Computed values

Q: What does WC give for Mg2Co in P6_222?
A: The average DOS within approximately ±0.4 eV of the Fermi level is 0.640 states/eV per atom, the spin polarization ratio near the Fermi energy is -33.60 % and the maximum spin magnetic moment on a single atom is 1.167 Bohr magnetons.

Q: What does revTPSS give for CSi7 in Pm?
A: The average DOS within approximately ±0.2 eV of the Fermi level is 0.075 states/eV per atom.

Task: estimate the EAM (force field) result for Co2Ni in Cm (+2% uniaxial strain along [001]).
Answer: E_strained − E_unstrained 1.736 meV per atom and stress along the uniaxial loading direction (positive for tension) 2.231 GPa

Q: What does PBEsol give for Cu2NBr in C2?
A: The heat of formation is 0.22 eV/atom.

Q: What does SCAN give for Ru2CoNi in P-6m2?
A: The average DOS within approximately ±0.2 eV of the Fermi level is 0.921 states/eV per atom, the average band velocity magnitude at EF is 3.696 10⁵ m/s, the spin polarization ratio near the Fermi energy is 16.68 % and the maximum spin magnetic moment on a single atom is 1.565 Bohr magnetons.

Task: estimate the PBE result for TiTaAlC in P-3m1 (ordered P-3m1 structure with 0% unlike-atom pairs).
Answer: average DOS within approximately ±0.4 eV of the Fermi level 0.328 states/eV per atom

Task: estimate the PBEsol+D3 result for Ga4B2N3Sb3 in Cm.
Answer: calculated bandgap energy 0.00 eV

Q: What does WC give for Ag3Cu3Sn2 in P-6m2?
A: The calculated bandgap energy is 0.00 eV.

Q: What does PET-OMAD-S (machine-learned potential) give for Ga2NP in Cm?
A: The heat of formation is -0.28 eV/atom.

Experimentally, unstrained TiN (Fm-3m) has a volume of 9.51 Å³/atom (diffraction).
Task: estimate the MEAM (force field) result for rock-salt TiN in Fm-3m (-0.75% biaxial strain in the (001) plane).
Answer: atomic volume 9.5 Å³ per atom

Task: estimate the SevenNet-l3i5 (machine-learned potential) result for ordered SnZr0.5Ti0.5O3 in Amm2.
Answer: heat of formation -2.32 eV/atom

Q: What does rSCAN give for TiMo2ReS8 in Imm2 (-0.5% axial strain in the [100] direction)?
A: The average DOS within approximately ±0.4 eV of the Fermi level is 0.167 states/eV per atom.

Q: What does PBE+D3(BJ) give for ordered WS1.5Se0.5 in Cm (external pressure of 1 GPa) (remark: doubtful)?
A: The electron effective mass m* is 0.49 m₀.

Q: What does PBEsol give for ordered Sb2Se0.5S2.5 in P2_1/m (remark: doubtful)?
A: The direction-averaged optical dielectric constant is 15.61 and the zero-frequency electronic refractive index (directional average) is 3.951.

Q: What does optB88-vdW give for ZrSSe in P-6m2?
A: The heat of formation is -1.44 eV/atom.

Q: What does WC give for a sheet of In2TeSe?
A: The calculated bandgap energy is 1.13 eV.